DFT results

Task: estimate the PBE result for a (100) slab of orthorhombic ScTaB2 (Pmn2_1) (9.4 Å film).
Answer: density of states within about 0.2 eV of the Fermi energy 0.541 states/eV per atom

Task: estimate the r2SCAN result for a neutral Nb_Mo center in orthorhombic NbMo (Cmmm) (32-atom cell).
Answer: density of states within about 0.4 eV of the Fermi energy 0.688 states/eV per atom

Q: What does LDA give for cubic Mg4AgAu3 (Im-3m)?
A: The density of states within about 0.4 eV of the Fermi energy is 0.279 states/eV per atom and the mixing energy relative to MgAu and MgAg in the Pm-3m structure is -5.929 meV per atom.

Task: estimate the PBEsol result for a (11-20) slab of rhombohedral ordered Mg0.5Zn0.5Se (R3m) (16.6 Å film).
Answer: ionization energy 5.94 eV

Task: estimate the PBEsol result for the (101) surface of Zr2Au (I4/mmm) (9.4 Å film).
Answer: average nearest-neighbor distance 2.932 Å, extent of the slab's atomic coordinates along the surface normal 8.020 Å and separation of the closest pair of atoms 2.918 Å

Experimentally, NiWO4 (P2/c) has an optical gap of 3.0 eV (from a Tauc plot that assumes an indirect gap, at room temperature, by optical absorption, on a platelet of compacted powder).
Task: estimate the revPBE result for a (001) slab of wolframite-type NiWO4 (9.9 Å film).
Answer: computed band-gap energy 0.65 eV

In experiments on ZrSSe (P-3m1), the band gap is 1.46 eV (single crystal, n-type, approximate).
Task: estimate the LDA result for a sheet of trigonal ZrSSe (P3m1) (2 layers).
Answer: computed band-gap energy 0.49 eV

Task: estimate the optB88-vdW result for a (100) slab of tetragonal ZrCuSiAs (P4/nmm) (3.6 Å film).
Answer: density of states within about 0.2 eV of the Fermi energy 0.681 states/eV per atom

Task: estimate the PET-OMat-S+D3(BJ) (machine-learned potential) result for Al5NP4 (Imm2).
Answer: formation energy -0.65 eV atom⁻¹

Task: estimate the HSE06@PBE result for a neutral Se vacancy (site 4 of 4) in InGa3Se4 (P3m1) (32-atom cell) (remark: doubtful).
Answer: computed largest Eg near the Fermi energy 0.616 eV

Experiment gives bulk Sb2S3 (Pnma) a smallest direct gap of 1.72 eV (single crystal, direct, optical absorption).
Task: estimate the PBE+D3(BJ) result for a sheet of rhombohedral Sb2S3 (R-3m) (3 layers).
Answer: computed Eg^dir 0.378 eV

Q: What does PBEsol+D3 give for a sheet of HgSbS3?
A: The electron effective mass is 0.36 m₀.

Q: What does rigid-ion Morse (force field) give for rhombohedral ordered Mg0.5Zn0.5Sn0.5Ge0.5O3 (R3)?
A: The B0 is 161 GPa.

Q: What does PW91 give for a (001) slab of low-temperature Ni3Sn2 (12.3 Å film)?
A: The computed band-gap energy is 0.00 eV.

Task: estimate the r2SCAN result for a sheet of monoclinic ordered W0.5Mo0.5S1.75Se0.25 (Pm) (2 layers) (remark: doubtful).
Answer: ionization energy 5.19 eV

Experiment gives bulk MgO (magnesia, Fm-3m) a band gap of 7.8 eV.
Q: What does r2SCAN give for a (001) slab of cubic MgO (Fm-3m) (10.5 Å film)?
A: The computed band-gap energy is 4.30 eV.

Q: What does SevenNet-l3i5+D3(BJ) (machine-learned potential) give for a neutral Ti_i center in tetragonal ordered Hf0.5Zr0.25Ti0.25O2 (P-42m) (24-atom cell, from the pure elements)?
A: The energy of formation is 2.01 eV.

Q: What does PBEsol give for a neutral V_Sc center (site 2 of 2) in tetragonal ordered Sc0.75Al0.25N (P4/mmm) (32-atom cell)?
A: The computed largest Eg near the Fermi energy is 0.486 eV and the computed ε(lowest unoccupied) − ε(highest occupied) is 0.000 eV.

Task: estimate the r2SCAN result for cubic LiAg3 (Pm-3m).
Answer: density of states within about 0.4 eV of the Fermi energy 0.282 states/eV per atom

As measured, undoped CdCr2Se4 (Fd-3m) has a band gap of 1.16 eV (20 K).
Q: What does LDA give for a neutral V_Cd center in spinel CdCr2Se4 (Fd-3m) (28-atom cell)?
A: The computed largest Eg near the Fermi energy is 0.255 eV and the computed ε(lowest unoccupied) − ε(highest occupied) is 0.000 eV.

Task: estimate the PBEsol result for a (001) slab of rock-salt AgCl (13.6 Å film).
Answer: surface energy σ 0.20 J/m²

Task: estimate the PBE result for Pb substituting for In (site 2 of 3) in In3Ga4P7 (P1) (1 in 6) (remark: doubtful: it includes the strain energy of another functional's geometry).
Answer: substitutional energy 1.53 eV

Task: estimate the HSE06@PBE result for tetragonal In2Te5 (I4/m).
Answer: computed band-gap energy 1.24 eV

Measurements on TiO2 (anatase, I41/amd) find an ionisation energy of 7.3 eV (valence band maximum relative to vacuum).
Q: What does PBE+U give for the (110) surface of anatase TiO2 (I41/amd) (6.7 Å film)?
A: The ionization energy is 6.48 eV.

Q: What does PBEsol give for a neutral V_B center (site 2 of 2) in rhombohedral MoB2 (24-atom cell, B-rich)?
A: The energy of formation is 0.84 eV.

Task: estimate the PBE result for monoclinic Ga2Al5P2As5 (Cm).
Answer: a-axis length 6.946 Å, b-axis lattice constant 4.010 Å and c-axis lattice parameter 23.03 Å

Q: What does HSE06@PBE give for a neutral As_P center in trigonal Al3PAsSb (P3m1) (24-atom cell)?
A: The computed largest Eg near the Fermi energy is 1.079 eV and the computed ε(lowest unoccupied) − ε(highest occupied) is 1.079 eV.

Task: estimate the PBE result for TiPdGe (P-62m).
Answer: formation energy -0.68 eV atom⁻¹

Q: What does r2SCAN give for anti-CdI2-type Ti2O?
A: The mean atomic volume is 12.1 Å3/atom.

Q: What does PBEsol give for orthorhombic RbTl3Ga4Se4Te4 (C222)?
A: The hole conductivity effective mass (directional harmonic mean) is 0.458 m₀ and the mixing energy relative to TlGaSeTe and RbGaSeTe in the Fmmm structure is 1.880 meV per atom.

Q: What does r²SCAN+D3(BJ) give for a sheet of monoclinic ordered Hf0.5Ti0.5SSe (P2/m) (3 layers)?
A: The computed Eg^dir is 0.309 eV.

Task: estimate the revPBE result for triclinic ordered In0.5Ga0.5PN2O (P1).
Answer: mixing energy relative to GaPN2O and InPN2O in the Cm structure -1.235 meV per atom